Calculated properties

Pb₂SnTiO₆ (P4/mmm) / PBEsol / calculated E_gap: 1.80 eV
fluorite CdF2 (Fm-3m) / r2SCAN / average volume per atom: 13.0 Å³ per atom; vs experimental value: volume 13.03 Å³/atom (diffraction)
Zr₃S₂Se₄ (C2/m) / r2SCAN+D3(BJ)-ATM / calculated smallest direct gap: 1.431 eV
Ge₅SiN₈ (F4̄3m), +1.5% [001] uniaxial strain / HSE06@PBE / calculated smallest direct gap: 2.901 eV
Rb2S3 (Cmc21) / PBEsol / hole effective mass (harmonic mean over directions): 2.589 m_0
W₄S₃Se₅ (P3m1), +1.5% [0001] uniaxial strain / r2SCAN+D3(BJ) / cell parameter a: 3.246 Å / cell length c: 26.05 Å / crystal density: 8.567 g/cm³ / mean nearest-neighbour distance: 2.480 Å / min. W–1NN distance: 2.416 Å / largest W–ligand distance in the first coordination shell: 2.528 Å
cadmium telluride, +1.2% [001] uniaxial strain / PET-OMat-S+D3(BJ) (machine-learned potential) / E_strain: 0.273 meV per atom / axial stress under uniaxial loading (tensile positive): 0.206 GPa
Cd₂AgBiO₄ (Pmc2₁) / MACE-MPA-0 (machine-learned potential) (remark: without LO-TO splitting) / highest-frequency Γ mode without LO–TO splitting: 486 cm⁻¹